Simulation summary

[r2SCAN, initial state alone] As1 In1 Se3 (Cmc2₁), element: In: mean initial-state EB(In 3d5/2) = 443.45 eV, site-to-site spread (max − min) of In 3d5/2 binding energies in the initial-state approximation = 0.00 eV
[r²SCAN] Ca1 N4 Ta2 (Cmcm): enthalpy of formation = -1.4 eV per atom
[r2SCAN, against HSE06's band edges] Pt3 Sb4 Zr3 (I4̄3d), Sn replacing Sb: donor transition level below the conduction band minimum = 0.79 eV, min(ET − EV, EC − ET) for the deepest defect level = 0.30 eV, EA − EV = 0.30 eV, defect capture barrier Eb (classical) = 1.43 eV, acceptor-related photoluminescence band maximum ħω_max = 0.81 eV
[r²SCAN] Hg1 Pm2 Se1 (P4/mmm): compression modulus = 67 GPa
[r²SCAN] Ba2 Mo1 O4 (I4/mmm), (001)-oriented surface: E_vac − EF = 1.1 eV
[r²SCAN] Ca2 Cl1 P1 (R3̄m): net spin moment = 0.0 Bohr magnetons per atom
[r²SCAN] Ge1 In4 Sb2 Te1 (I4̄): density = 5.52 g/cc, E_hull (compound itself excluded from the hull) = 1 meV/atom, cohesive energy = 2.85 eV per atom
[r2SCAN+U] Gd2Ni2O5 (P4/mmm): largest site-resolved magnetic moment = 6.96 μ_B, μ_0M_s = 0.00 T, energy gain of the FM state over the most stable alternative spin configuration = -92 meV per magnetic atom
[r2SCANh] half-Heusler NbFeSb: calculated minimum direct energy gap = 2.03 eV, calculated band gap with SOC = 1.27 eV, density = 8.75 g/cc, E_hull (compound itself excluded from the hull) = 133 meV/atom; vs measured: band gap 0.41 eV (room-temperature FTIR reflectance)
[r2SCAN, against HSE06's band edges] Cu2InAlSeS3 (P1), Co on In's site: EA − EV = 0.79 eV, min(ET − EV, EC − ET) for the deepest defect level = 0.79 eV
[r²SCAN] ZnAl2SnN4 (I-42m): V/N = 12 A^3/atom
[r2SCAN+rVV10] La7 Ru3 (Pnma): enthalpy of formation = -0.3 eV per atom
[r²SCAN] Ga1 In1 O5 Sn1 (P2/m): enthalpy of formation = -1.9 eV per atom
[r2SCAN+rVV10] Ba3Ir(CN)3 (P63/m): enthalpy of formation = -0.8 eV per atom
[r²SCAN] Hf2 N1 Sn1 Zr1 (Cmcm): density = 10.85 g/cc, E_hull (compound itself excluded from the hull) = 49 meV/atom, cohesive energy = 6.34 eV per atom, total density of states (TDOS) at EF = 0.46 per eV per atom
[r²SCAN] Al1 K1 Te2 (I4/mcm): shear modulus = 14 GPa, Young's modulus = 34 GPa
[HSE] Ca2NbO4 (Pbam): calculated band gap = 1.9 eV
[r²SCAN] ordered Mg₀.₂₅Hg₀.₇₅S (I4̄2m), (001)-oriented surface (remark: on (001), next to Hg and S): Ea(H₂(g) dissociative adsorption, r2SCAN) = 1.278 eV, TS energy for H₂ bond scission calculated with the r2SCAN meta-GGA = 1.28 eV, adsorption energy ΔE_ads of H₂ dissociated into neighboring fragments, calculated with r2SCAN = 0.11 eV
[r²SCAN] Sr24AlIr7O48 (P1): density = 6.26 g/cc, E_hull (compound itself excluded from the hull) = 28 meV/atom, cohesive energy = 5.24 eV per atom, total density of states (TDOS) at EF = 0.37 per eV per atom
[r2SCAN+rVV10] Al3 Sb3 Zr10 (P6̄2m): shear modulus = 65 GPa, Young's modulus = 164 GPa
[r²SCAN] Co1 Ga2 Gd1 (Cmmm): elongation of the crystal's equilibrium form = 1.16, ECS flatness = 1.05, area-averaged γ of the equilibrium crystal shape (ECS) = 1.40 J/m^2, formation energy E_f of 5 nm NPs = -0.305 eV per atom, sphericity Ψ of the equilibrium particle shape = 0.94
[r2SCANh] As8 Ge1 O32 Sr3 Zr4 (Cm): V/N = 15 A^3/atom
[DD-r2SCANH with spin-orbit coupling] Be1 Mg1 Se2 (I4̄2d): calculated band gap = 4.2 eV
[r²SCAN] C14 Laves phase TiFe₂ (P6₃/mmc): net spin moment = 1.1 Bohr magnetons per atom
[DD-r2SCANH with spin-orbit coupling] Cs2 Se3 Sn1 (C2/m): lowest direct band-to-band transition energy minus band gap in DD-r2SCANH = 0.00 eV
[r²SCAN] Ge1 N1 V2 (P6₃/mmc): calculated band gap = 0.0 eV; vs measured: band gap 0 eV (metallic, no gap)
[r2SCAN+U] O4 Ti1 V2 (Cmmm), neutral O vacancy: total magnetic moment change ΔM upon vacancy formation = 0.00 μ_B
[r²SCAN] As1 Co1 S1 (Pmn2₁): density = 6.25 g/cc, E_hull (compound itself excluded from the hull) = -65 meV/atom, cohesive energy = 4.00 eV per atom; vs measured: As1 Co1 S1 (Pca21): density 6.33 g/cm³
[r²SCAN] Al4 Cu1 Gd1 (Cmcm): largest site-resolved magnetic moment = 7.13 μ_B, μ_0M_s = 0.00 T, unsigned degree of spin polarisation at EF = 0.00 %, energy gain of the FM state over the most stable alternative spin configuration = -22 meV per magnetic atom
[RPBE] Ga2 Lu1 Ni1 (Cmcm), (010)-oriented surface (remark: on (010), C next to Lu, O to Ga and Lu): RPBE dissociative adsorption energy of CO₂ (adjacent fragments) = -1.74 eV
[r²SCAN] Bi4 O9 Zn1 (P2/c): calculated minimum direct energy gap = 1.64 eV
[r2SCAN+rVV10] Ag2 S3 Si1 (P2₁/c): enthalpy of formation = -0.5 eV per atom